{"compound": "InBSb2", "space_group": "P3m1", "method": "PET-OMat-S (machine-learned potential)", "volume [Å³/atom]": 25.8}
{"compound": "1T-Li₂MnO₂", "system": "+1.5% [0001] uniaxial strain", "method": "LDA", "net magnetic moment [μB/atom]": 1.00}
{"compound": "KCrP₂O₇", "space_group": "C2", "system": "at the lattice parameters of KCrAs₂O₇", "method": "PBE", "theoretical band gap [eV]": 1.66}
{"compound": "ZrGeO4", "space_group": "P4/nbm", "method": "PBE", "volume [Å³/atom]": 10.7, "experiment": "ZrGeO4 (I41/a): volume = 10.41 Å³/atom (diffraction)"}
{"compound": "wurtzite HgSe", "space_group": "P63mc", "system": "on the lattice of CdSe", "method": "SevenNet-0 (machine-learned potential)", "remark": "without LO-TO splitting", "highest zone-center phonon frequency [cm-1]": 166, "experiment": "unstrained HgSe (F-43m): highest zone-centre phonon = 133 cm⁻¹ (90 K, Raman scattering)"}
{"compound": "PbSnS₂ (lead tin sulfide)", "system": "two-dimensional crystal, in-plane εxx = εyy = -0.75%", "method": "PBE", "mean electron effective mass [m_e]": 0.19}
{"compound": "Mg14AgSb", "space_group": "P-6m2", "system": "+2% uniaxial strain along [0001], other dimensions held", "method": "PBEsol", "theoretical band gap [eV]": 0.00}
{"compound": "NaNF₆", "space_group": "Fm-3m", "method": "PBEsol", "mean electron effective mass [m_e]": 1.39}